Computed values

With HSE03, we obtain for neutral antisite germanium on the tin sublattice in SnGeO₂ in No. 129 (-0.75% biaxial strain in the (001) plane, 32-atom supercell) a calculated widest DOS gap near the Fermi level EF of 1.345 eV and a calculated energy separation between the highest filled and lowest empty states of 1.345 eV. When undoped MoTe2 (2H, P63/mmc) is measured, the band gap is 0.88 eV (300 K, infrared measurement at ambient conditions). Calculations on neutral antisite molybdenum on the tellurium sublattice in 2H-molybdenum ditelluride (supercell size: 24 atoms) with rev-vdW-DF2 yield a calculated widest DOS gap near the Fermi level EF of 0.294 eV and a calculated energy separation between the highest filled and lowest empty states of 0.000 eV. With HSE06@PBE, we obtain for sodium peroxide in No. 189 a calculated widest DOS gap near the Fermi level EF of 3.801 eV and a calculated energy separation between the highest filled and lowest empty states of 3.801 eV. Calculations on a neutral silicon monovacancy (site 3 of 4) in SnGeSi₄N₈ in No. 6 (supercell size: 28 atoms) with HSE06@PBE yield a calculated widest DOS gap near the Fermi level EF of 1.386 eV and a calculated energy separation between the highest filled and lowest empty states of 1.386 eV. With PBE0, we obtain for F substituting for O (site 5 of 8) in NbVMoO8 in Cm (6.25% F) (remark: doubtful) a calculated widest DOS gap near the Fermi level EF of 2.758 eV. In the lab, GaAl3O6 (alloy, R-3c) shows a band gap of 7.88 eV (film, XPS energy-loss onset). With DFT (LDA), we obtain for a zirconium substitutional on aluminum (site 3 of 3) in GaAl₃O₆ in No. 146 (1/12 substitution) a calculated widest DOS gap near the Fermi level EF of 4.727 eV and a calculated energy separation between the highest filled and lowest empty states of 0.000 eV. With DFT-PBEsol, we obtain for a nitrogen substitutional on oxygen in ThHf₂O₆ in No. 162 (5.56% N-doped) a calculated widest DOS gap near the Fermi level EF of 3.235 eV and a calculated energy separation between the highest filled and lowest empty states of 0.707 eV. Calculations on neutral interstitial indium in ScInO₃ in No. 155 (supercell size: 40 atoms) with DFT-PBEsol yield a calculated widest DOS gap near the Fermi level EF of 1.870 eV and a calculated energy separation between the highest filled and lowest empty states of 0.000 eV. Calculations on Zn₄SSeTe₂ in No. 156 with DFT-PBEsol yield a calculated widest DOS gap near the Fermi level EF of 0.588 eV and a calculated energy separation between the highest filled and lowest empty states of 0.588 eV. With DFT-r2SCAN, we obtain for a scandium substitutional on titanium in tetragonal perovskite lead titanate (16.7% Sc-doped) a calculated widest DOS gap near the Fermi level EF of 2.318 eV and a calculated energy separation between the highest filled and lowest empty states of 0.000 eV. With DFT-PBE, we obtain for P substituting for Te in Li3SbTe4 in P-43m (1 in 16) a calculated widest DOS gap near the Fermi level EF of 0.508 eV and a calculated energy separation between the highest filled and lowest empty states of 0.000 eV. With PBEsol+D3(BJ), we obtain for InGaSSe in Cm a calculated widest DOS gap near the Fermi level EF of 1.030 eV and a calculated energy separation between the highest filled and lowest empty states of 1.030 eV. Experiment gives undoped ZrNCl (R-3m) a band gap of 2.5 eV. With DFT-PBEsol, we obtain for a bromine substitutional on chlorine in beta-zirconium nitride chloride (1/8 substitution) a calculated widest DOS gap near the Fermi level EF of 1.675 eV and a calculated energy separation between the highest filled and lowest empty states of 1.675 eV. In the lab, BiB3O6 (C2) shows a band gap of 4.55 eV (single crystal). With DFT-r2SCAN, we obtain for alpha-bismuth triborate a calculated widest DOS gap near the Fermi level EF of 4.404 eV and a calculated energy separation between the highest filled and lowest empty states of 4.404 eV. Calculations on a neutral hafnium monovacancy in a sheet of Hf₂ZrS₄Te₂ (supercell size: 36 atoms) with HSE06@PBE yield a calculated widest DOS gap near the Fermi level EF of 1.236 eV and a calculated energy separation between the highest filled and lowest empty states of 0.406 eV. With r2SCAN+rVV10, we obtain for LaY₃O₆ in No. 156 a calculated widest DOS gap near the Fermi level EF of 4.463 eV and a calculated energy separation between the highest filled and lowest empty states of 4.463 eV.